Task: estimate the MS2 result for ScTe (scandium monotelluride) [#194].
Answer: atomic volume 25 Å³ per atom
When it is measured, the volume is 24.71 Å³/atom (293 K, diffraction).

Task: estimate the HSE06 result for Ti3NiN [Cmcm] (on the lattice of Zr3NiN) (remark: without LO-TO splitting).
Answer: top zone-centre optical mode 401 cm^-1

Q: What does HSEsol give for Sr2TiNbO6 [I4/m] (+2% uniaxial strain along [110])?
A: The calculated band gap E_g is 0.0 eV.

Task: estimate the PBEsol+DMFT result for Y2RuAl [#123].
Answer: calculated band gap E_g 0.0 eV

Task: estimate the PBEsol result for Pb2SiGe3 [#8] (remark: without LO-TO splitting).
Answer: top zone-centre optical mode 359 cm^-1

Q: What does SevenNet-0 (machine-learned potential) give for LaSeF (lanthanum fluoroselenide) [#166]?
A: The isotropic shear modulus μ (Hill approximation) is 18.16 GPa, the VRH Young's modulus is 49.68 GPa, the C11 is 102.0 GPa, the C12 is 51.73 GPa, the C13 is 36.82 GPa and the C33 is 108.3 GPa.

Q: What does HSE06 give for YTiP2 [R-3m]?
A: The formation energy is -1.5 eV atom⁻¹.

Q: What does PBEsol give for Pt3Zn [P-6m2]?
A: The phonon-limited in-plane resistivity ρ_ab at room temperature is 8.001 uOhm cm, the 300 K lattice-scattering resistivity along c is 12.75 uOhm cm, the electron-phonon mass enhancement parameter λ is 0.352 and the electron MFP at room temperature is 8.775 nm.

Task: estimate the LDA result for TiTaAgAl5 [P4/mmm].
Answer: density of states within about 0.2 eV of the Fermi energy 0.736 states/eV per atom

Q: What does SG4 give for Pb3Sn3S2Se4 [#164] ([1-100] axis strained uniaxially by +2.25%)?
A: The energy relative to the unstrained structure is 2.267 meV/atom and the σ_uniaxial (tensile > 0) is 1.274 GPa.

Q: What does PET-OMAD-S (machine-learned potential) give for SnCSi6 [#111]?
A: The bulk elastic modulus is 95 GPa.

Task: estimate the PBEsol result for TiRuAgPt [#47].
Answer: bulk elastic modulus 224 GPa

Task: estimate the r²SCAN result for HgCd3SeTe3 [P3m1].
Answer: lowest q = 0 optical phonon frequency ν_opt (minus sign if imaginary) 19.69 cm^-1

Task: estimate the PET-MAD-S 1.6 (machine-learned potential) result for MoZn2 [#166] (remark: doubtful: the cell is unstable against strain in DFT).
Answer: bulk elastic modulus 133 GPa

Q: What does MACE-MPA-0 (machine-learned potential) give for LuGa3Al2 [#164]?
A: The formation energy is -0.3 eV atom⁻¹.

Task: estimate the LAK result for HfPd2Zn [P63/mmc].
Answer: formation energy -0.5 eV atom⁻¹

Q: What does r²SCAN give for Ag2ZnGeS4 [Pc]?
A: The highest phonon frequency at q = 0 for the cell used in the calculation is 385.9 cm^-1.

Task: estimate the PBEsol result for CdHfN2 [R-3m] (on the lattice of MgHfN2) (remark: without LO-TO splitting).
Answer: top zone-centre optical mode 692 cm^-1

Q: What does LDA give for BiAlPAs [#115]?
A: The atomic volume is 27 Å³ per atom.

Q: What does PBEsol give for BaNi4O8 [#166]?
A: The formation energy is -1.2 eV atom⁻¹.

Task: estimate the rev-vdW-DF2 result for B2 iron monosilicide ((111) in-plane biaxial strain of -2%).
Answer: density of states within about 0.2 eV of the Fermi energy 0.342 states/eV per atom, avg. Fermi velocity v_F 1.572 10⁵ m/s, energy relative to the unstrained structure 9.216 meV/atom and mean in-plane normal stress in the tension-positive convention -7.725 GPa

Q: What does PET-OMat-S (machine-learned potential) give for MgCuIn [F-43m]?
A: The bulk elastic modulus is 59 GPa.

Q: What does r²SCAN give for Hg2STe [P-4m2] (+3% biaxial strain in the (001) plane)?
A: The calculated band gap E_g is 0.0 eV.

Q: What does PBEsol give for YGaO3 [#155] (remark: doubtful)?
A: The hole effective mass (harmonic mean over directions) is 1.998 m₀.

Task: estimate the CHGNet 0.3.0 (machine-learned potential) result for AuAg2 [C2/m] (remark: without LO-TO splitting).
Answer: top zone-centre optical mode 119 cm^-1

Q: What does PBEsol give for Mg4CuAg [P4/mmm]?
A: The ρλ along the c-axis is 12.09 10⁻¹⁶ Ω m².

Q: What does r²SCAN give for Ba3SrSi8 [#155]?
A: The formation energy is -0.4 eV atom⁻¹.

Task: estimate the PBEsol result for Ta2RhCo [#123].
Answer: lattice constant a 2.808 Å, c-axis length 7.362 Å, D_calc 14.98 g/cm^3 and ⟨d_NN⟩ 2.676 Å

Q: What does HSE06 give for La3PS2 [#71] (using the Y3PS2 cell parameters)?
A: The lowest q = 0 optical phonon frequency ν_opt (minus sign if imaginary) is 94.29 cm^-1.

Q: What does LDA give for AsCl2Br [#1] (under 6 GPa pressure) (remark: without LO-TO splitting)?
A: The top zone-centre optical mode is 330 cm^-1.

Task: estimate the LDA result for Re2Se3Te [#187].
Answer: density of states within about 0.4 eV of the Fermi energy 0.874 states/eV per atom

Q: What does PBEsol give for CsNa2YCl6 [#146] (remark: doubtful)?
A: The electron effective mass m* is 0.82 m₀.